Within PBE+D3(BJ), a nanosheet of 2H-SnS2 (space group P-3m1) (1-layer) is found to have an average nearest-neighbour interatomic distance of 2.584 Å, a thickness t measured between outermost atomic centres of 2.965 Å and a cell parameter a of 3.667 Å.
Cd6TeS3Se2 (space group Cm) was studied in DFT (r2SCAN), where its average distance d_avg from S to the 4 nearest atoms equals 2.567 Å and its average distance d_avg from Te to the 4 nearest atoms equals 2.790 Å.
Within DFT (PBE), the Ir2AlSi2 (10-10) surface (space group P-3m1) (3.6-Å-thick slab) (remark: doubtful: it includes the strain energy of another functional's geometry) is found to have a surface energy σ of 1.94 J/m^2.
A thin (010)-oriented layer of TaMo (around 14 Å thick, {110} surface in the parent cubic setting, substitutional W on the outermost Ta sites) was studied in DFT (PBEsol), where its average nearest-neighbour interatomic distance equals 2.710 Å, its thickness t measured between outermost atomic centres equals 11.34 Å and its minimum distance d_min from a substitution site to any atom in the rest of the slab equals 2.714 Å.
the InAlZnO4 (11-20) surface (space group R3m) (6.6-Å-thick slab) was studied in HSEsol, where its calculated band gap equals 3.18 eV.
Li8Na4HgPb3 (space group Pm-3m) was studied in DFT (PBEsol) (remark: doubtful), where its mixing energy relative to Li2NaPb and Li2NaHg in the Fm-3m structure equals -5.171 meV/atom.
As measured, the (110) surface of InP (F-43m) has a surface energy of 0.86 J/m² ((110) face, fracture surface energy). the InP (110) surface (10.4-Å-thick slab) was studied in DFT (PBE) (remark: doubtful: it includes the strain energy of another functional's geometry), where its surface energy σ equals 0.59 J/m^2.
ScInNb2S4Se4 (space group Cm) was studied in PBE+D3(BJ), where its cell parameter a equals 11.66 Å, its b-axis lattice constant equals 7.035 Å, its unit-cell edge length c equals 8.691 Å, its crystallographic density Dx equals 4.959 g/cm3, its average nearest-neighbour interatomic distance equals 2.506 Å and its cell angle beta (conventional cell) equals 132.1 degrees.
LiRhAl2 (space group Fm-3m) was studied in DFT (PBE), where its electronic density of states near the Fermi level (within about 0.2 eV) equals 0.370 states/eV per atom and its mean Fermi speed equals 8.178 10⁵ m/s.
Within optB86b-vdW, the ScInN2 (001) surface (space group I41/amd) (6.8-Å-thick slab) is found to have an ionization potential (IP) of 4.01 eV.
Experimentally, MgGeN2 (Pna21) has a band gap of 4.28 eV (film, optical transmittance). Within DFT (PBEsol), C substituting for N (next to 3 Ge and 1 Mg) in MgGeN2 (space group R3m) (1 in 14) (remark: doubtful: the moment doesn't fit the electron count, so bands are partly filled on this k-mesh) is found to have a calculated widest band gap in the vicinity of the Fermi level of 0.675 eV and a calculated HOMO-LUMO energy gap ΔEHL of 0.000 eV.
Within PET-OMat-S (machine-learned potential), Ta2VC3 (space group I4/mmm) is found to have an atomic volume of 10.6 Å³ per atom.
In experiments on CsBSe3 (P21/c), the volume is 28.56 Å³/atom (diffraction). CsBSe3 (space group P21/c) was studied in PET-OMat-S+D3(BJ) (machine-learned potential), where its atomic volume equals 28.4 Å³ per atom.
Within PET-OMAD-S (machine-learned potential), a neutral Sn-site vacancy (V_Sn) in rock-salt SnSb (32-atom simulation cell, Sb-rich chemical potentials) is found to have an energy of formation of 1.31 eV.
Within hybrid DFT (HSE06), Ba2NbRuO6 (space group Fm-3m) is found to have a largest single-site spin moment (m_max) of 0.669 Bohr magnetons.
the GaAlAsSb (11-20) surface (space group P3m1) (4.2-Å-thick slab) was studied in DFT (r2SCAN), where its CBM depth below vacuum equals 3.78 eV.